First-principles data

Within r²SCAN+D4, 1T-PtS<sub>2</sub> (remark: the highest polar mode's) is found to have a zone-centre transverse optical phonon frequency of 328 cm⁻¹. Tl<sub>4</sub>PbTe<sub>3</sub> (space group I4/mcm) (r2SCAN+rVV10 optimized structure) was studied in G₀W₀@HSE06, where its calculated band gap equals 0.60 eV. Experimentally, it has a band gap of 0.19 eV (tetragonal, single crystal, ellipsometry / UV-vis diffuse reflectance). Within r²SCAN+D3, Ba<sub>2</sub>GaSe<sub>4</sub> (space group P2<sub>1</sub>/c) is found to have a formation enthalpy of -1.70 eV atom⁻¹. cubic VN (using the r²SCAN-relaxed structure) was studied in RPA, where its formation enthalpy equals -0.99 eV atom⁻¹. When it is measured, the formation enthalpy is -217.3 kJ/mol (B1). KB<sub>3</sub>O<sub>5</sub> (space group P2<sub>1</sub>/c) was studied in BEEF-vdW, where its V/N equals 12.6 Å³/atom. cubic double perovskite Ba<sub>2</sub>ZnWO<sub>6</sub> was studied in PBE+U, where its V/N equals 13.8 Å³/atom. Measurements on it find a volume of 13.37 Å³/atom (diffraction). Within r²SCAN+D3, 1T-CrTe<sub>2</sub> (remark: D3 may have made this false) is found to have a Cr spin moment of 2.95 μB. cubic antiperovskite MgNi<sub>3</sub>C was studied in BEEF-vdW, where its lattice parameter along the a axis equals 3.840 Å. Measurements on it find a = 3.812 Å (cubic anti-perovskite).